Calculated properties

| crystal | symmetry | case | functional | remark | result | experiment |
|---|---|---|---|---|---|---|
| Ge2HfMoNb2 | I4mm | - | DFT (r2SCAN) | - | lowest zone-centre optic mode frequency (negative when imaginary) 76.57 cm-1 | - |
| SSn | Pnma | +1.2% [001] uniaxial strain | DFT-PBEsol | - | volume 23.5 Å^3/atom | unstrained SSn (Pnma): volume 24.31 Å³/atom (diffraction) |
| F6NiSn | R-3 | pressure: 5 GPa | MS-PBEl | - | volume 12.3 Å^3/atom | F6NiSn (R-3) at ambient pressure: volume 13.18 Å³/atom (diffraction) |
| In4GeS3 | I4/mmm | +1% uniaxial strain along [100] | r2SCAN+rVV10 | - | average DOS within approximately ±0.2 eV of the Fermi level 0.249 states/eV per atom | - |
| ordered Mg0.5Zn0.5Te | P-4m2 | -2.4% [001] uniaxial strain | hybrid DFT (HSE06) | - | calculated direct band gap 2.424 eV | - |
| Co2CuNb | Fm-3m | +1.5% isotropic strain within the (001) plane | mBEEF | - | calculated bandgap 0.00 eV | - |
| Cl4CuSr | I4/mcm | - | TM | not the ground state | volume 24.4 Å^3/atom | - |
| fluorite-type PtAl2 | Fm-3m | -3.6% uniaxial strain along [001], other dimensions held | LAK | - | calculated bandgap 0.00 eV | unstrained PtAl2 (Fm-3m): band gap 0 eV (a metal, no gap) |